DFT results

Crystal	Space group	System	Theory	Remark	Computed band gap [eV]	experiment
tetragonal CuFeS2	I-42d, no. 122	r²SCAN-relaxed geometry	r²SCANh	-	1.31	band gap 0.53 eV
γ-Ag2WO4	Fd-3m, no. 227	r²SCAN-relaxed geometry	GLLB-SC	-	3.63	band gap 3.21 eV (powder, diffuse reflectance)
orthorhombic perovskite NdScO3	-	-	r²SCAN+D4	4f levels left out	4.94	NdScO3 (Pnma): band gap 5.52 eV (film, ellipsometry)
ZnS2	Pa-3	on the r2SCAN structure	evGW0	-	2.87	band gap 2.7 eV
thenardite (Na2SO4)	Fddd, no. 70	-	HSEsol	-	7.09	-
orthorhombic CrOCl	Pmmn, no. 59	-	revPBE	it relaxed far from the starting structure	0.72	band gap 3.2 eV
rhombohedral CsIO3	R3m, no. 160	r²SCAN-relaxed geometry	TASK	-	4.13	band gap 4.2 eV (powder)
1T-PtS2	-	structure from r2SCAN with the rVV10 vdW correction	G0W0 from r²SCAN, plus r²SCAN's shift by spin-orbit coupling	-	1.24	band gap 0.95 eV (layer-type structure)